First-principles data

matlockite-type CaFCl (+2.4% (100) biaxial strain) was studied in DFT-PBE, where its electron effective mass equals 0.75 m₀.
rhodochrosite (MnCO3) was studied in DFT (r2SCAN), where its electron effective mass equals 1.36 m₀.
Within DFT-PBEsol, WCaBa2O6 (space group No. 225) (+0.8% (001) biaxial strain) (remark: doubtful) is found to have an electron effective mass of 0.81 m₀.
lonsdaleite Si (+0.5% (10-10) biaxial strain) was studied in DFT-PBE, where its electron effective mass equals 0.28 m₀. Measurements on unstrained Si (Fd-3m) find an electron mass of 0.26 mₑ (a conductivity mass).
BaSr2Ti3O9 (space group P-3m1) was studied in mBJ, where its electron effective mass equals 0.80 m₀.
Within DFT-PBEsol, ZnMg2O3 (space group No. 164) (uniaxial strain ∥ [0001]: +3%, transverse dimensions constant) is found to have an electron effective mass of 0.28 m₀.
SnHfSr2O6 (space group No. 87) was studied in DFT-PBE, where its electron effective mass equals 0.38 m₀.
ZnTlY3P4 (space group No. 215) (ε_[111] = +0.8%, uniaxial) was studied in DFT-PBE, where its electron effective mass equals 0.67 m₀.
MgS (space group P63mc) (-3% biaxial strain in the (0001) plane) was studied in DFT-PBEsol, where its electron effective mass equals 0.25 m₀.
Within DFT-PBE, ScTaO4 (space group P-4m2) (at 2.5 GPa) (remark: doubtful) is found to have an electron effective mass of 0.66 m₀.
Within DFT (r2SCAN), Ge5SSe2Te2 (space group No. 1) is found to have an electron effective mass of 0.26 m₀.
MgZnSiGeO6 (space group R3) (-3% biaxial strain in the (0001) plane) was studied in DFT-PBEsol, where its electron effective mass equals 0.33 m₀.
Zr2LaKO6 (space group No. 25) was studied in DFT (r2SCAN) (remark: doubtful), where its electron effective mass equals 0.72 m₀.
Within DFT (r2SCAN), GeSiO4 (space group No. 150) (+2% (0001) biaxial strain) is found to have an electron effective mass of 0.58 m₀.
Ti2CaSrO6 (space group No. 225) was studied in SCAN, where its electron effective mass equals 0.59 m₀.
Within TPSS, In8GeSiO16 (space group No. 2) (at 6 GPa) is found to have an electron effective mass of 0.21 m₀.